With DFT-r2SCAN, we obtain for Ag₂PtO₃ (Cm) a mean atomic volume of 13.6 Å3/atom.
Calculations on WCrSi4 (P6422) with DFT-r2SCAN yield a mean atomic volume of 12.6 Å3/atom.
With optB86b-vdW, we obtain for In2SbTe4 (R-3m) a mean atomic volume of 31.5 Å3/atom.
With DFT-r2SCAN, we obtain for GaF₃ (R3̄c) a mean atomic volume of 11.5 Å3/atom. Experimentally, GaF3 (R-3c) has a volume of 11.77 Å³/atom (293 K, diffraction).
With DFT-r2SCAN, we obtain for Mg3ZnInAsSe4 (R3m) a mean atomic volume of 26.1 Å3/atom.
With r²SCAN+rVV10, we obtain for AgGaAl₂Sb₂Te₂ (P4̄m2) a mean atomic volume of 29.6 Å3/atom.
With DFT-r2SCAN, we obtain for LaTa₇O₁₉ (P6̄c2) (spin polarisation off) a mean atomic volume of 12.5 Å3/atom.
Calculations on SnPo (Fm3̄m) with r²SCAN+rVV10 yield a mean atomic volume of 33.9 Å3/atom.